Computed values

ScKTe2 [P-42_1m, no. 113] by GGA-PBEsol → lowest optical phonon at the zone centre (negative if imaginary) -87.80 cm⁻¹
Ba3SrO3 [R3m, no. 160] by MACE-MPA-0+D3(BJ) (machine-learned potential) → transverse speed of sound in a polycrystal 1.471 km/s, elastic Debye temperature 157.8 K
BaScCu2Ge2 [P-3m1, no. 164] by PET-OMat-S (machine-learned potential) (remark: without LO-TO splitting) → top optical phonon 228 cm⁻¹
NaLi2Zr3Rh3Sn3 [Imm2, no. 44] by SG4 (remark: doubtful) → hole mass (harmonic mean over directions) 0.962 m_e
HgCdC4N4S4 [I-4, no. 82], -1.5% axial strain in the [100] direction by DFT-LDA → volume 18 Å³ per atom
Ga2SeS [P3m1], +1.5% uniaxial strain along [1-100], other dimensions held by r²SCANh → calculated band gap 2.2 eV
SrTiO3 [R-3, no. 148], +3% (10-10) biaxial strain, out-of-plane dimension fixed by PET-OMAD-S+D3(BJ) (machine-learned potential) → energy relative to the unstrained cell 18.68 meV/atom, mean in-plane stress, positive in tension 7.444 GPa
Ti4RhPd [P4/mmm, no. 123], -3% (001) biaxial strain by HSE → density of states within about 0.2 eV of the Fermi level 0.342 states/eV per atom, energy relative to the unstrained cell 11.52 meV/atom, mean in-plane stress, positive in tension -4.799 GPa
HfPtPd2 [P4/mmm] by mBEEF → density of states within about 0.2 eV of the Fermi level 0.127 states/eV per atom
InAu2Bi [Pm, no. 6], at 2 GPa by r²SCAN (remark: without LO-TO splitting) → top optical phonon 123 cm⁻¹
orthorhombic AgCNS [Pnnm, no. 58], -3% (001) biaxial strain, out-of-plane dimension fixed by M05-2X → calculated smallest direct gap 6.095 eV
Li2HgI4 [P-42m, no. 111] by PET-OMAD-S (machine-learned potential) → volume 35 Å³ per atom
CdHgZn2Te4 [P3m1, no. 156] by DFT-LDA → energy of formation -0.3 eV per atom
ScTaP2 [R-3m, no. 166] by HSE → density of states within about 0.2 eV of the Fermi level 0.294 states/eV per atom, mean Fermi velocity 6.288 10⁵ m/s
Ba2ZrGeO6 [Fm-3m, no. 225] by PET-MAD-S 1.6 (machine-learned potential) → volume 13 Å³ per atom
HfPd6Zn [P4/mmm, no. 123], -0.75% (001) biaxial strain by r²SCAN → volume 15 Å³ per atom
CdMg4O5 [I-4m2, no. 119] by DD-r²SCANH → calculated smallest direct gap 4.875 eV
La6TlIn3 [Pmm2, no. 25] by r²SCAN → volume 32 Å³ per atom
δ′-Ti2N, +2% (001) biaxial strain, out-of-plane dimension fixed by r²SCAN → density of states within about 0.2 eV of the Fermi level 0.450 states/eV per atom, energy relative to the unstrained cell 15.66 meV/atom, mean in-plane stress, positive in tension 9.411 GPa
SrCaSc4O8 [F-43m], +2.25% biaxial strain in the (110) plane, other dimensions held by GGA-PBEsol (remark: without LO-TO splitting) → top optical phonon 603 cm⁻¹
L12 MnNi3, -0.8% (001) biaxial strain by r²SCAN → net moment 1.4 μB per atom [measured: unstrained MnNi3 (Cu3Au type, Pm-3m): saturation moment per atom 1.1 μB (0 K, ordered state)]
Rb2MoF4Br2 [I4/mmm, no. 139] by HSE → lowest optical phonon at the zone centre (negative if imaginary) -79.14 cm⁻¹
Al2S2ClBr [Cm, no. 8], +2.4% (010) biaxial strain by rVV10 → calculated band gap 3.2 eV
ZnAlInO4 [Imma, no. 74] by SevenNet-0 (machine-learned potential) → volume 12 Å³ per atom
TaWSe2Te2 [P3m1, no. 156] by HSE → density of states within about 0.2 eV of the Fermi level 0.381 states/eV per atom
cubic CdO2 [Pa-3], -3.6% biaxial strain in the (110) plane by GGA-PBEsol → lowest optical phonon at the zone centre (negative if imaginary) 68.68 cm⁻¹, mean electronic relative permittivity 4.563, long-wavelength refractive index (mean over directions) 2.136
ZrNi2Si2 [I4/mmm], -1.2% biaxial strain in the (001) plane by HSE → volume 13 Å³ per atom [measured: unstrained ZrNi2Si2 (I4/mmm): volume 13.61 Å³/atom (diffraction)]
PbB2SnO6 [R-3, no. 148] by r²SCAN+rVV10 → volume 12 Å³ per atom
CaIr2Ge2 [Fmmm, no. 69] by r²SCAN → calculated band gap 0.0 eV
Cd2Mn2SeTe3 [P3m1], on the lattice of Cd2Zn2SeTe3 by PBEsol+DMFT → largest lasting moment of a d shell in the paramagnet 4.828 μB, largest instantaneous moment of a d shell 4.846 μB
ZrMo2O8 [C2/m], +1.12% shear strain between [100] and [010] by r²SCAN+rVV10 → energy relative to the unstrained cell 0.242 meV/atom, shear stress 0.478 GPa
HfZr3Ga4Sb4 [I4mm, no. 107] by r²SCAN → lowest optical phonon at the zone centre (negative if imaginary) 54.70 cm⁻¹